Computed values

Cr3Rh4 (space group I4/mmm), ε_biax = +3% in the (001) plane by PET-OMat-S (machine-learned potential) → cell volume per atom 13.5 A^3/atom
NaAgO2 (space group Cmcm) by r2SCAN meta-GGA → cell volume per atom 14.3 A^3/atom
Ru6Al4SiGe (space group C2/m), +1% strain applied along the [100] axis by r2SCAN meta-GGA → cell volume per atom 13.2 A^3/atom
ordered GaTe0.5S0.5 (space group P-3m1), -0.8% strain applied along the [1-100] axis by HSE06+D3 → unit-cell parameter a 3.818 Å, unit-cell parameter c 33.16 Å, volumetric mass density 4.722 g/cm3, average nearest-neighbor distance 2.456 Å, distance from sulfur to the closest atom in its first coordination shell 2.397 Å, maximum first-shell bond length around sulfur 2.408 Å
InGa4AlSb6 (space group Pmm2) by HSE06 hybrid DFT → cell volume per atom 30.0 A^3/atom
scandium dioxide (ScO2) (space group C2/m), ε_biax = -2.4% in the (001) plane by r2SCAN+D3(BJ) → elastic strain energy 13.14 meV/atom, average in-plane normal stress (+ tensile, − compressive) -8.738 GPa
C2H6Cl5TaTe (space group Cmc21), pressure: 1 GPa by r2SCAN+D3(BJ) → frequency of the lowest Γ-point optical mode (negative values denote imaginary frequencies) 12.71 cm⁻¹
α-MnMoO4-type CrVO4 (space group C2/m), at 4.5 GPa by r2SCAN meta-GGA → unit-cell parameter a 9.712 Å, b-axis lattice constant 8.756 Å, unit-cell parameter c 6.789 Å, volumetric mass density 4.033 g/cm3, average nearest-neighbor distance 1.739 Å, distance from chromium to the closest atom in its first coordination shell 1.886 Å
Sc4ZrFe5 (space group P4/mmm) by DFT (PBEsol) → electronic DOS in a window of about ±0.2 eV centered on the Fermi energy 1.284 states/eV per atom, near-E_F spin polarization -59.70 %, largest atomic spin magnetic moment 1.026 μ_B, modulus of rigidity (Hill average) 54.02 GPa, E_Hill 141.8 GPa, elastic stiffness coefficient c11 219.9 GPa
HfSn2SiO8 (space group Pmmn) by HSE06 hybrid DFT → theoretical lowest direct bandgap 3.717 eV, median optical excitation energy 11.49 eV
VCd12 (space group Im-3) by DFT (PBEsol) → volumetric mass density 8.512 g/cm3, average nearest-neighbor distance 2.943 Å, unit-cell parameter a 8.174 Å, average distance from the Cd site to its 11 nearest neighbors 3.056 Å
AlSiO3 (space group P-31m), -1% strain applied along the [1-100] axis by r2SCAN meta-GGA (remark: doubtful) → electron effective mass m* 2.41 m_e
CaInI3 (space group R3m) by rVV10 → enthalpy of formation -1.40 eV/atom
NaNbS2 (space group P-6m2), ε_biax = -3% in the (0001) plane by r2SCAN meta-GGA → cell volume per atom 17.2 A^3/atom [experimental value: unstrained NaNbS2 (P63/mmc): volume 17.81 Å³/atom (diffraction)]
RhCu3Al4 (space group P4/mmm) by MACE-MPA-0 (machine-learned potential) (remark: without LO-TO splitting) → ω_max(Γ) 340 cm⁻¹
LaFeSi (space group P4/nmm), ε_biax = -1.5% in the (100) plane by HSE06 hybrid DFT → electronic DOS in a window of about ±0.2 eV centered on the Fermi energy 0.757 states/eV per atom, elastic strain energy 3.346 meV/atom, average in-plane normal stress (+ tensile, − compressive) -1.780 GPa
CuBGeS4 (space group I-4) by vdW-DF-cx (remark: doubtful) → direction-averaged hole mass m_h (harmonic mean) 0.475 m_e
MgCdSSe (space group R3m) by r2SCAN meta-GGA → direction-averaged hole mass m_h (harmonic mean) 0.481 m_e
Hf2Nb2WC5 (space group R3m), ε_biax = +1.6% in the (0001) plane by HSE06 hybrid DFT → theoretical band gap 0.00 eV
Sr3Au2Zn2As4 (space group P-3m1) by r2SCAN meta-GGA → volumetric mass density 6.836 g/cm3, average nearest-neighbor distance 2.736 Å, unit-cell parameter a 4.403 Å, unit-cell parameter c 15.73 Å, average distance from the Au site to its 3 nearest neighbors 2.542 Å
Cd3PCl3 (space group Pm) by vdW-DF3-opt2 → theoretical lowest direct bandgap 1.053 eV
CH3N3O2Se (space group P-1), pressure: 4 GPa by HSE06+BSE → binding energy of the lowest Q = 0 exciton 2.652 eV, energy of the first bright exciton 3.443 eV
CaSnCd2O4 (space group P1) by r2SCAN meta-GGA (remark: doubtful) → direction-averaged hole mass m_h (harmonic mean) 1.737 m_e
Rh3Ag2Cu2 (space group I4mm) by DFT (PBEsol) → enthalpy of formation 0.14 eV/atom
Mg3HgZn2S6 (space group Cm) by r2SCAN meta-GGA → electron effective mass m* 0.25 m_e
Ti2AlC MAX phase (space group P63/mmc), +1% uniaxial strain along [0001] by DFT-LDA → electronic DOS in a window of about ±0.2 eV centered on the Fermi energy 0.351 states/eV per atom
neptunium disilicide (NpSi2) (space group C2/c), ε_biax = +3% in the (001) plane by MACE-MPA-0 (machine-learned potential) → cell volume per atom 19.0 A^3/atom
CsHgN3O6 (space group R3), ε_biax = -3% in the (0001) plane by r2SCAN meta-GGA (remark: doubtful: two programs disagree under PBEsol) → electron effective mass m* 0.48 m_e
SrIn (space group R-3m), initially CuPt-type by PET-OMAD-S (machine-learned potential) → cell volume per atom 34.5 A^3/atom
Ir8Fe (space group I4/mmm) by PET-OMat-S (machine-learned potential) → enthalpy of formation -0.02 eV/atom
Hf3Zr3FeSb2 (space group P-62m) by HSE03+SOC → electronic DOS in a window of about ±0.2 eV centered on the Fermi energy 0.681 states/eV per atom
indium(II) sulfide (InS) (space group P63/mmc), pressure: 8 GPa by TASK → theoretical lowest direct bandgap 2.266 eV [experimental value: InS (orthorhombic, Pnnm) at ambient pressure: smallest direct gap 2.58 eV (single crystal, 10 K, optical absorption)]